DFT results

| Compound | Symmetry | Case | Functional | Remark | Result | experiment |
|---|---|---|---|---|---|---|
| ordered Ta0.5Nb0.5N | Imm2 | under biaxial strain of -3% in the (001) plane | PET-MAD-S 1.6 (machine-learned potential) | - | elastic strain energy 47.08 meV per atom; average in-plane stress (σxx + σyy)/2 (tensile > 0) -23.62 GPa | - |
| iron orthovanadate | Cmmm | - | MACE-MPA-0 (machine-learned potential) | - | V/N 10.5 A^3/atom | FeVO4 (Cmcm): volume = 11.86 Å³/atom (diffraction) |
| HfSnO4 | Pmmn | - | DFT (PBEsol) | without LO-TO splitting | highest phonon wavenumber at q = 0 (without LO–TO splitting) 695 1/cm | - |
| NaLaFeTaO6 | F-43m | at 9 GPa | PBEsol+U | - | magnetic moment per atom 0.50 μB per atom | - |
| ordered In0.75Ga0.25N | Pm | under biaxial strain of +1% in the (010) plane | DFT (PBEsol) | - | distance from N to its farthest first-shell neighbor 2.196 Å; lattice strain perpendicular to the (010) planes -0.814 % | - |
| cubic BaPbO3 | Pm-3m | - | DFT (PBEsol) | - | V/N 15.7 A^3/atom | BaPbO3 (C2/m): volume = 15.47 Å³/atom (diffraction) |
| ordered In0.5Ga0.5Se | R3m | under 2 GPa pressure | r²SCAN+D3(BJ) | - | theoretical lowest direct bandgap 0.903 eV | - |
| Ta3CN2 | Imm2 | ε_biax = +3% in the (001) plane, all other strains zero | MACE-MPA-0 (machine-learned potential) | - | elastic strain energy 35.95 meV per atom; average in-plane stress (σxx + σyy)/2 (tensile > 0) 15.51 GPa | - |